{"compound": "galena (PbS)", "space_group": "No. 225", "method": "HSE06", "volume [Å³/atom]": 26.6, "measured": "volume 25.91 Å³/atom (150 K, diffraction)"}
{"compound": "L21 NbCo2Ga", "method": "WC", "volume [Å³/atom]": 12.8, "measured": "volume 13.17 Å³/atom (diffraction)"}
{"compound": "A15 Nb3Te", "method": "PET-MAD-S 1.6 (machine-learned potential)", "volume [Å³/atom]": 18.3}
{"compound": "Ba2ZrNbO6 (barium zirconium niobium oxide)", "space_group": "No. 51", "system": "2 + 2 superlattice", "method": "optB88-vdW", "volume [Å³/atom]": 14.6}
{"compound": "intermetallic W2Pt2AlCu", "space_group": "No. 99", "system": "1 + 1 superlattice", "method": "r2SCAN", "volume [Å³/atom]": 14.6}
{"compound": "intermetallic Ag4Au2InSn", "space_group": "No. 156", "system": "1 + 1 superlattice", "method": "PET-OMAD-S (machine-learned potential)", "volume [Å³/atom]": 18.5}
{"compound": "Ta5Ru", "space_group": "C2/m", "method": "PBEsol", "volume [Å³/atom]": 16.8}
{"compound": "D023 ZrAl3", "space_group": "No. 139", "method": "EAM (force field)", "volume [Å³/atom]": 18.5, "measured": "volume 17.26 Å³/atom (diffraction)"}
{"compound": "Mg3Cd3SeSTe4", "space_group": "Cm", "system": "2 + 2 superlattice", "method": "PET-OMat-S (machine-learned potential)", "volume [Å³/atom]": 32.0}
{"compound": "intermetallic SrAg2Al", "space_group": "No. 63", "method": "r2SCAN", "volume [Å³/atom]": 23.8}
{"compound": "intermetallic ScCu2Ag3", "space_group": "No. 44", "method": "r2SCAN", "volume [Å³/atom]": 16.2}
{"compound": "TlAgS (thallium silver sulfide)", "space_group": "No. 129", "method": "r2SCAN", "volume [Å³/atom]": 23.9}
{"compound": "HfLi2AgAuHg", "space_group": "Pc", "system": "2 + 2 superlattice", "method": "HISS", "volume [Å³/atom]": 18.0}
{"compound": "Nb2NiPtGe2 (niobium nickel platinum germanide)", "space_group": "No. 14", "system": "2 + 2 superlattice", "method": "PBEsol", "volume [Å³/atom]": 14.9}
{"compound": "Ni2N (nickel nitride)", "space_group": "No. 58", "method": "PBEsol", "volume [Å³/atom]": 9.3}
{"compound": "TiAu2", "space_group": "P6/mmm", "method": "PET-OMat-S (machine-learned potential)", "volume [Å³/atom]": 17.3, "measured": "TiAu2 (I4/mmm): volume 16.74 Å³/atom (diffraction)"}